First-principles data

DFT-PBEsol run on U2SbN2 (space group I4/mmm, no. 139) finished: a = 3.818 angstrom, unit-cell parameter c = 12.10 angstrom, theoretical density = 11.78 g/cm3, average nearest-neighbour interatomic distance = 2.439 angstrom, average distance between Sb and its 22 nearest neighbours = 3.571 angstrom; vs observed: a = 3.894, c = 12.337 Å ((Na,Bi)2O2Cl type), density 11.116 g/cm³ ((Na0.25Bi0.75)2O2Cl type, X-ray density)
DFT-r2SCAN run on Co2Al (space group I4/mcm, no. 140) finished: a = 5.379 angstrom, unit-cell parameter c = 5.031 angstrom, theoretical density = 6.610 g/cm3, average nearest-neighbour interatomic distance = 2.337 angstrom, average distance between Al and its 10 nearest neighbours = 2.423 angstrom
DFT-HSE06 run on ZnSe (space group Cm) finished: a = 6.980 angstrom, unit-cell edge length b = 12.09 angstrom, unit-cell parameter c = 19.90 angstrom
DFT-r2SCAN run on HfNbN2 (space group Pbcm) finished: a = 6.113 angstrom, unit-cell edge length b = 5.288 angstrom, unit-cell parameter c = 5.509 angstrom, theoretical density = 11.17 g/cm3, average nearest-neighbour interatomic distance = 2.217 angstrom, shortest nearest-neighbor distance = 2.205 angstrom
DFT-r2SCAN run on Li3VOF5 (space group P1), Sc substituting for V, 1 in 4 finished: a = 4.961 angstrom, unit-cell edge length b = 5.009 angstrom, unit-cell parameter c = 5.230 angstrom, mean distance between the dopant and the closest atom = 1.853 angstrom, ΔV/V (per-atom volumes) = 3.172 %
DFT-PBEsol run on ZnTe (space group P6422, no. 181), S_Te, site fraction 1/12 finished: a = 4.224 angstrom, unit-cell parameter c = 9.496 angstrom, average distance from the impurity site to the 4 nearest atoms = 2.415 angstrom, ΔV/V (per-atom volumes) = -2.806 %
DFT-HSE06 run on Li6UO6 (space group R-3m, no. 166) finished: a = 8.343 angstrom, unit-cell parameter c = 7.338 angstrom; vs observed: a = 8.338, c = 7.352 Å (diffraction)
DFT-r2SCAN run on Al8P5Sb3 (space group Amm2) finished: a = 4.058 angstrom, unit-cell edge length b = 8.127 angstrom, unit-cell parameter c = 22.86 angstrom
DFT-PBEsol run on PdCuP2O7 (space group C2) (remark: not the ground state) finished: a = 7.779 angstrom, unit-cell edge length b = 8.198 angstrom, unit-cell parameter c = 5.027 angstrom
DFT-r2SCAN run on Ga2PAs (space group Cm, no. 8), Si_As (site 2 of 2), 12.5% Si doping finished: a = 14.62 angstrom, unit-cell edge length b = 3.885 angstrom, unit-cell parameter c = 6.807 angstrom, average distance from the impurity site to the 4 nearest atoms = 2.383 angstrom, ΔV/V (per-atom volumes) = -0.237 %
DFT-r2SCAN run on Ca4MgS5 (space group Immm, no. 71) finished: a = 3.953 angstrom, unit-cell edge length b = 5.642 angstrom, unit-cell parameter c = 19.81 angstrom, theoretical density = 2.593 g/cm3, average nearest-neighbour interatomic distance = 2.765 angstrom, average distance between S and its 6 nearest neighbours = 2.807 angstrom
DFT-r2SCAN run on Ca6ZrSe8 (space group I4/mmm, no. 139), P_Se (6-fold site), site fraction 1/16 finished: a = 8.318 angstrom, unit-cell parameter c = 11.78 angstrom, average distance from the impurity site to the 6 nearest atoms = 2.905 angstrom, ΔV/V (per-atom volumes) = -0.281 %